{"compound": "Ga2AlPAs2", "space_group": "Cm", "system": "+1% biaxial strain in the (001) plane", "method": "PBEsol", "calculated minimum direct energy gap [eV]": 1.139}
{"compound": "hexagonal Pt3Mg2O8", "space_group": "No. 186", "method": "PBEsol", "calculated minimum direct energy gap [eV]": 1.121}
{"compound": "monoclinic AlCuLa4O8", "space_group": "No. 12", "system": "+2.4% equibiaxial strain in (010), other strain components zero", "method": "PBE+U", "calculated minimum direct energy gap [eV]": 1.441}
{"compound": "tetragonal RbBr2Cl", "space_group": "No. 123", "method": "RPBE", "calculated minimum direct energy gap [eV]": 1.758}
{"compound": "rhombohedral ordered Mg0.5Zn0.5Te", "space_group": "No. 160", "system": "uniaxial strain ∥ [11-20]: -0.5%", "method": "PBE", "calculated minimum direct energy gap [eV]": 1.393}
{"compound": "cubic In2Ge2O7 (indium germanate)", "space_group": "No. 227", "system": "P = 4.5 GPa", "method": "PBE0@PBE", "calculated minimum direct energy gap [eV]": 3.994, "experiment": "In2Ge2O7 (C2/m) at ambient pressure: band gap 4.43 eV"}
{"compound": "CaF2", "space_group": "Fm-3m", "system": "-1% biaxial strain in the (001) plane", "method": "HSE06@PBE", "calculated minimum direct energy gap [eV]": 9.822, "experiment": "unstrained CaF2 (Fm-3m): smallest direct gap 12.1 eV (far-UV reflectance)"}
{"compound": "cubic rubidium lead iodide", "space_group": "No. 221", "system": "constrained to the CsPbI3 lattice", "method": "HSEsol", "calculated minimum direct energy gap [eV]": 1.927}
{"compound": "hexagonal ordered Si0.5Ge0.5", "space_group": "No. 187", "method": "HSE06@PBE", "calculated minimum direct energy gap [eV]": 1.089}
{"compound": "baddeleyite-type TaNO", "system": "uniaxial ε_[100] = +1.5%, ε⊥ = 0", "method": "HSE06@PBE", "calculated minimum direct energy gap [eV]": 3.570, "experiment": "unstrained TaNO (P21/c): smallest direct gap 2.67 eV (powder, optical)"}
{"compound": "tetragonal MgSnS2", "space_group": "No. 99", "method": "LDA", "calculated minimum direct energy gap [eV]": 1.109}
{"compound": "cristobalite-like boron phosphate", "method": "GLLB-SC", "calculated minimum direct energy gap [eV]": 12.08}
{"compound": "tetragonal TiSc2SrO6", "space_group": "No. 123", "system": "constrained to the SrAl2TiO6 lattice", "method": "HSE06", "calculated minimum direct energy gap [eV]": 1.029}
{"compound": "trigonal Zn2Hg2Se2TeS", "space_group": "No. 156", "method": "r²SCANh", "remark": "doubtful: the k-mesh, or the interpolation on it, may be too coarse", "calculated minimum direct energy gap [eV]": 0.237}
{"compound": "rhombohedral SiC3", "space_group": "No. 160", "system": "under biaxial strain of +0.75% in the (0001) plane", "method": "PBE0@PBE", "calculated minimum direct energy gap [eV]": 4.902}
{"compound": "rhombohedral CrIn6O12", "space_group": "No. 148", "method": "LDA (VWN)", "calculated minimum direct energy gap [eV]": 1.011}